crystal	space group	case	method	result	measured
Ta2PbBaO6	P4/mmm, tetragonal	+2% equibiaxial strain in (001)	MACE-MPA-0 (machine-learned potential)	E_strain 10.53 meV atom⁻¹; average in-plane stress (tensile positive) 5.842 GPa	-
SnIrMnTi	F-43m, cubic	-	BLYP	calculated band-gap energy 0.18 eV	-
K2Ti4O9 (potassium tetratitanate)	C2/m, monoclinic	uniaxially strained by +1.2% along [010]	HSE06	calculated band-gap energy 4.88 eV	unstrained K2Ti4O9 (C2/m): band gap = 3.54 eV (optical absorption edge)
ZnAg2Br2I2	P1, triclinic	-	PBEsol	softest optical mode frequency at q = 0 (negative if unstable) 28.39 cm⁻¹; average ε∞ 4.700; polarization-averaged long-wavelength refractive index 2.168	-